First-principles data

According to DFT-r2SCAN, Ge(TeO3)2 (P21/c) has a bulk modulus B of 39 GPa.
At the r²SCAN+rVV10 level, Al3GaSb4 (P-43m, #215) shows a bulk modulus B of 57 GPa.
According to DFT-r2SCAN, AlNi6Mn (P4/mmm, #123) has a bulk modulus B of 193 GPa.
According to r²SCAN+rVV10, Mo3InTe3 (P6_3/m, #176) has a bulk modulus B of 43 GPa.
Measurements on FeBiO3 (R3c) find a bulk modulus of 100 GPa (powder, synchrotron XRD in a diamond anvil cell at room temperature). According to DFT-r2SCAN, rhombohedral FeBiO3 has a bulk modulus B of 109 GPa.
According to DFT-r2SCAN, V12Al3C8 (P63/mcm) has a bulk modulus B of 212 GPa.
According to DFT-r2SCAN, CrMgAs (Amm2, #38) has a bulk modulus B of 76 GPa.
According to DFT-r2SCAN, CoSr4SbO8 (Cmmm, #65) has a bulk modulus B of 114 GPa.
According to r²SCAN+rVV10, Ta2CuS4 (P3m1, #156) has a bulk modulus B of 73 GPa.
At the r²SCAN+rVV10 level, ZrKS2F (P2_1/m, #11) shows a bulk modulus B of 36 GPa.
At the DFT-r2SCAN level, CaGe2O5 (P-1, #2) shows a bulk modulus B of 135 GPa.
According to DFT-r2SCAN, Au4Ag4Pd (I4/mmm, #139) has a bulk modulus B of 134 GPa.
At the DFT-r2SCAN level, Rb2P2S6 (Immm, #71) shows a bulk modulus B of 11 GPa.
Experiment gives WB (I41/amd) a bulk modulus of 381 GPa (powder, radial X-ray diffraction in a diamond anvil cell to 36 GPa). According to DFT-r2SCAN, β-WB (Cmcm) has a bulk modulus B of 361 GPa.
At the DFT-r2SCAN level, Ni12Fe3Ge (P4/mmm, #123) shows a bulk modulus B of 211 GPa.
According to DFT-r2SCAN, BaLi2Te2 (Pnma, #62) has a bulk modulus B of 29 GPa.